{"formula": "VCuTe2", "sg": "P21/m", "xc": "DFT (PBEsol)", "density of states within about 0.2 eV of the Fermi level [states/eV per atom]": 0.281, "spin polarisation near the Fermi level [%]": 34.04, "largest spin moment on one atom [μB]": 1.881}
{"formula": "zircon LuVO4", "experiment": "volume = 12.80 Å³/atom (298 K, diffraction)", "xc": "DFT (PBEsol)", "volume [Å³ per atom]": 12.7}
{"formula": "MgSc2SnO6", "sg": "P-6m2", "xc": "r2SCAN meta-GGA", "volume [Å³ per atom]": 12.0}
{"formula": "LaSn2BiO6", "sg": "R-3", "xc": "r2SCAN meta-GGA", "computed smallest direct gap [eV]": 1.688}